First-principles data

r²SCAN gives dipotassium peroxide [Cmce] a unit-cell edge length a of 6.694 angstrom, a length of lattice vector b of 6.961 angstrom and a c lattice constant of 6.450 angstrom. Experimentally, it has a = 6.736, b = 7.001, c = 6.479 Å (diffraction, on the paper's own axes).